## zinc-blende boron antimonide, on the r2SCAN structure
CAM-B3LYP results
calculated Eg^dir: 6.15 eV

## Ba6Al4(B6O13)(B6O14)(BO3)2 in P-1, No. 2, on the r2SCAN structure
CAM-B3LYP results
calculated Eg^dir: 9.40 eV

## Zn2GeO4 in R-3, on the r2SCAN structure
evGW0 results
calculated Eg^dir: 5.30 eV
experiment: band gap = 4.68 eV

## ScSI in Pmmn, No. 59, on the r2SCAN+rVV10 structure
HISS results
calculated Eg^dir: 3.17 eV

## CsHoZnTe3 in Cmcm, No. 63, on the r2SCAN+rVV10 structure
HISS results
remark: 4f levels left out
calculated Eg^dir: 2.37 eV
experiment: band gap = 2.12 eV (orthorhombic, approximate)

## BaGa2Si2O8 in C2/c
HSE06+D3 results
calculated Eg^dir: 6.10 eV

## beta-KBiSe2, on the r2SCAN+rVV10 structure
PBE0 results
calculated Eg^dir: 2.71 eV
experiment: KBiSe2 (alloy, Fm-3m): band gap = 0.84 eV (diffuse reflectance)

## cubic CsSnCl3 in Pm-3m
HSE06 results
calculated Eg^dir: 1.43 eV
experiment: band gap = 2.83 eV (cubic perovskite, powder, 300 K, UV-visible diffuse reflectance)

## chalcopyrite magnesium silicon phosphide, on the r2SCAN structure
B3LYP results
calculated Eg^dir: 2.64 eV
experiment: band gap = 2.03 eV (chalcopyrite)

## lacunar spinel GaV4S8 in F-43m, No. 216
r²SCAN0 results
calculated Eg^dir: 2.58 eV
experiment: band gap = 0.2 eV (single crystal, 300 K, extrapolation of the optical conductivity edge)

## demicheleite-(I) (bismuth sulfoiodide)
BEEF-vdW results
calculated Eg^dir: 1.96 eV
experiment: smallest direct gap = 1.63 eV (room-temperature photoluminescence peak)

## zincochromite (zinc chromite), on the r2SCAN+U structure
r²SCANh results
calculated Eg^dir: 4.02 eV

## mercury indium sulfide thiospinel, on the r2SCAN structure
HSE06 results
calculated Eg^dir: 1.69 eV
experiment: smallest direct gap = 1.75 eV (optical reflection)

## Na6Si3OS8 in P21/c, No. 14
r²SCANh results
calculated Eg^dir: 4.82 eV

## bismuth telluroiodide (BiTeI) in P3m1, No. 156
HSE06 results
calculated Eg^dir: 1.97 eV
experiment: BiTeI (P-3m1): band gap = 0.38 eV

## α-copper(I) thiocyanate, on the r2SCAN structure
an optimally tuned hybrid with spin-orbit coupling results
calculated Eg^dir: 4.35 eV
experiment: CuSCN (rhombohedral beta-CuSCN, R3m): smallest direct gap = 3.84 eV (film, UV-vis absorption)

## OsTe2 in Pa-3
HSE06 results
calculated Eg^dir: 0.66 eV

## rhombohedral boron carbide in R-3m, No. 166, on the r2SCAN structure
QSGW with the vertex results
calculated Eg^dir: 2.74 eV
experiment: band gap = 2.09 eV (optical measurements)

## calcium iodide (CaI2) in P-3m1, No. 164
r²SCAN0 results
calculated Eg^dir: 6.33 eV

## defect chalcopyrite zinc thiogallate in I-4, No. 82
BEEF-vdW results
calculated Eg^dir: 2.30 eV

## silver iodate (AgIO3) in Pca21, No. 29, on the r2SCAN+rVV10 structure
GLLB-SC results
calculated Eg^dir: 4.26 eV
experiment: band gap = 3.4 eV (approximate value)

## corundum-type Ti2O3 in R-3c
B3LYP results
calculated Eg^dir: 2.06 eV

## InVO4 in Cmcm, on the r2SCAN structure
HLE17 results
calculated Eg^dir: 3.33 eV

## rock-salt barium telluride in Fm-3m, No. 225
PBE+D3 results
calculated Eg^dir: 1.92 eV